Simulation summary

compound  space group  functional  result  expt.
orthorhombic CaO3Ti  Pnma  r²SCAN  volume 11.1 Å³/atom  volume = 11.17 Å³/atom (298 K, diffraction)
CaSn3  Pm-3m  r²SCAN  volume 26.6 Å³/atom  volume = 26.49 Å³/atom (diffraction)
Cs3RbPb2Si2  I-4c2  HSE  calculated least direct gap 1.34 eV; calculated band gap with spin-orbit coupling 1.10 eV; density 4.56 g/cm³; energy above competing phases 32 meV/atom  -
K2CdTiSe4  I-42m  r2SCANh  calculated band gap 2.74 eV  -